First-principles data

With r2SCAN, we obtain for SrZnO (#129) a volume of 17.0 Å³ per atom.
Calculations on ZnScO (#143) with r2SCAN (remark: the magnetic order is undecided) yield a net moment of 0.02 μB per atom.
With r2SCAN, we obtain for a ThMn2Al3(11-21) slab (#191) a surface energy of 1.57 J/m².
With r2SCAN, we obtain for Ba2HF3 (#224) a density of 4.61 g/cm³, an energy above competing phases of 10 meV/atom and a cohesive energy of 4.80 eV/atom.
With r2SCAN+rVV10, we obtain for the (10-11) surface of Sc3HfFePd3Sb4 (R3m) a surface energy of 1.51 J/m².
Calculations on Hf9Zr5Ge2O32 (#111) with r2SCAN yield an energy of formation of -3.51 eV per atom.
With r2SCAN, we obtain for a Hf3Zn11(123) slab (#71) a work function of 4.42 eV.
Calculations on LiAlMo4O8 (#186) with r2SCAN+U yield a volume of 11.3 Å³ per atom.
With r2SCAN, we obtain for Cu2Zn3O4 (Pca21) an energy of formation of -1.21 eV per atom.
With r2SCAN+rVV10, we obtain for Co2Al2S5 (#26) a volume of 18.9 Å³ per atom.
Calculations on the (01-12) surface of Pd6VSe2S6 (R3) with r2SCAN (remark: may be polar) yield a surface energy of 0.66 J/m².
Calculations on Ti3Mn4Ru2Ge3 (#139) with r2SCAN yield a largest atomic moment of 3.08 μB, a magnetisation of 0.00 T and a size of the spin polarisation at Fermi level of 0.00 %.
With r2SCAN, we obtain for PtAl4Ge5 (#51) a volume of 20.8 Å³ per atom.
Calculations on ZnFe2S4 (#40) with r2SCAN yield a bulk modulus of 41 GPa.
With r2SCAN+U+rVV10, we obtain for CuGaO2 (#33) a volume of 11.7 Å³ per atom. Experimentally, it has a volume of 11.90 Å³/atom (293 K, diffraction).
With r2SCAN, we obtain for Al2S3 (#141) a density of 2.68 g/cm³, an energy above competing phases of -67 meV/atom and a cohesive energy of 4.45 eV/atom. When Al2S3 (P61) is measured, the cohesive energy is 4.59 eV per atom (heats of formation). When Al2S3 (wurtzite) is measured, the density is 2550 kg/m³.
Calculations on the (001) surface of Tl3In2O5(OH)5 (Pmn21) with r2SCAN+rVV10 yield a surface energy of 1.04 J/m².
Calculations on Co2NiGa4 (#139) with r2SCAN yield an energy of formation of -0.22 eV per atom.
Calculations on RuSiO6 (P21/c) with r2SCAN+rVV10 yield an energy of formation of -1.55 eV per atom.
Calculations on Fe2IrGa (#123) with r2SCAN yield a gain of a spin spiral over the lowest collinear order of 0.0 meV per magnetic atom, a twist of the spin spiral of 0 ° per nm, an angle from collinear of the spiral's nearest spins that turn of 0.00 ° and a share of a twist's cost that competing couplings take away of 30 %.
Calculations on ZrNb2Fe4Co (#160) (compare: mixture) with RPBE against the same mixture relaxed again yield an energy in RPBE above the mixture of its competing phases of 5 meV per atom.
Calculations on In2V2Te5 (#63) with r2SCAN+rVV10 yield a density of 6.57 g/cm³, an energy above competing phases of 84 meV/atom, a cohesive energy of 3.51 eV/atom and a states at Fermi level of 0.33 per eV per atom.
With r2SCAN+rVV10, we obtain for HgBeSe2 (#15) an energy of formation of -0.44 eV per atom.
With r2SCAN, we obtain for AlNb3O6 (#167) a theoretical band gap of 1.47 eV.
Calculations on AlNO4 (#8) with r2SCAN+rVV10 yield an energy of formation of -1.46 eV per atom.
With r2SCAN, we obtain for Ti4BN2 (#63) a shear modulus of 147.3 GPa and a Young's modulus of 365 GPa.
Calculations on SiTe2Se2 (#1) with r2SCAN+rVV10 yield a volume of 30.1 Å³ per atom.
With r2SCAN, we obtain for HgSiSF6 (#2) a density of 5.04 g/cm³ and a cohesive energy of 3.84 eV/atom.
Calculations on Zr4PtGa3 (Imm2) with r2SCAN yield a shear modulus of 66 GPa and a Young's modulus of 170 GPa.
Calculations on MnAl3Ge (#25) with r2SCAN yield a volume of 16.3 Å³ per atom.
With r2SCAN, we obtain for Cu3SiO3 (P1) a volume of 12.5 Å³ per atom.
Calculations on Ni(SCN)2 (#12) with r2SCAN+rVV10 yield a density of 2.66 g/cm³, an energy above competing phases of 313 meV/atom and a cohesive energy of 5.05 eV/atom.